* MgZnO2 in R-3m, +0.75% biaxial strain in the (0001) plane: SevenNet-l3i5 (machine-learned potential) V/N 10.0 A^3/atom
* CuRh₂Se₄ (copper rhodium selenide) in No. 227: DFT-r2SCAN V/N 19.6 A^3/atom
* Ge₄S₂SeTe in No. 6, Pm order with 22% unlike pairs: rev-vdW-DF2 V/N 23.4 A^3/atom
* Hf₄N₃ (hafnium nitride) in No. 139, -0.75% uniaxial strain along [001]: DFT-PBEsol V/N 12.9 A^3/atom
* TiWO₅ (titanium tungsten oxide) in No. 38, -4.5% biaxial strain in the (100) plane: DFT-PBE V/N 12.2 A^3/atom
* ReMoS₂Se₂ in No. 187, -1% biaxial strain in the (0001) plane: PBE+D3(BJ) V/N 17.8 A^3/atom
* Hf2NbCN2 in P-3m1: DFT-r2SCAN V/N 11.5 A^3/atom
* Ge₂N₂O in No. 44: PBE+D3(BJ) V/N 13.8 A^3/atom; vs experiment: Ge2N2O (Cmc21): volume = 13.68 Å³/atom (diffraction)